crystal  symmetry  case  theory  remark  highest zone-center phonon [cm⁻¹]  experimental value
CsRbNa2S2  P4mm  -  WC  without LO-TO splitting  217  -
Hf2SrBa2O7  I4/mmm  -  GGA-PBEsol  without LO-TO splitting  733  -
Cd3AuCa  I4mm  -  r²SCAN  without LO-TO splitting  157  -
Ir4Cu3Ge2  P-3m1  -  GGA-PBEsol  without LO-TO splitting  251  -
SnPbSSe  P2/m  -1% strain applied along the [100] axis  PET-OMat-S (machine-learned potential)  without LO-TO splitting  196  -
Ni4N  Pm-3m  -0.8% biaxial strain in the (001) plane  PET-OMat-S (machine-learned potential)  without LO-TO splitting  588  -
PbMn3  Fm-3m  using the Mn3Ge cell parameters  MACE-MPA-0 (machine-learned potential)  without LO-TO splitting  301  -
AgAu2Cu2  C2/c  biaxially strained by -0.75% in the (001) plane  EAM (force field)  without LO-TO splitting  199  -
stannite Cu2HgGeTe4  I-42m  -  r²SCAN  without LO-TO splitting  222  -
Pd3Ca2Si  R-3m  biaxially strained by +1% in the (11-20) plane  GGA-PBEsol  without LO-TO splitting  273  -
NiFe2Mn  I4/mmm  biaxially strained by +1% in the (001) plane  MEAM (force field)  without LO-TO splitting  241  -
Mo7Ti  P4/mmm  -  GGA-PBEsol  without LO-TO splitting  299  -
Sc3Co  P63/mmc  on the lattice of Sc3Sn  HSE  doubtful: the cells may be in different spin or electronic states, so their differences needn't come from the stated change; without LO-TO splitting  275  -
YInSc2N4  P4mm  -  GGA-PBEsol  without LO-TO splitting  607  -
GaYF6  Fm-3m  biaxially strained by -1% in the (001) plane  GGA-PBEsol  without LO-TO splitting  659  -
B19 PtV  Pmma  +0.8% strain applied along the [010] axis  r²SCAN  without LO-TO splitting  256  -
Hf2TiS5Se  Cm  -  PET-OMAD-S+D3(BJ) (machine-learned potential)  without LO-TO splitting  341  -
RhLiNa2Cl6  R3  -0.8% strain applied along the [0001] axis  GGA-PBEsol  without LO-TO splitting  331  -
Ag2BeGeTe3Se  P1  -  PET-OMAD-S (machine-learned potential)  without LO-TO splitting  464  -
InCu2AgSe4  I-42m  using the AgCd2InSe4 cell parameters  r²SCAN  without LO-TO splitting  162  -
V4Ni  C2/m  +3% biaxial strain in the (001) plane  GGA-PBEsol  without LO-TO splitting  283  -
Ga2ScLa  P4/mmm  -  optB88-vdW  without LO-TO splitting  190  -
1T-hafnium(IV) sulfide  -  under +3% shear between [1-100] and [11-20]  rVV10  without LO-TO splitting  323  unstrained HfS2 (1T, P-3m1): highest zone-centre phonon = 337.4 cm⁻¹ (single crystal, 300 K, Raman scattering)
AgCu  P6/mmm  -  GGA-PBEsol  without LO-TO splitting  258  -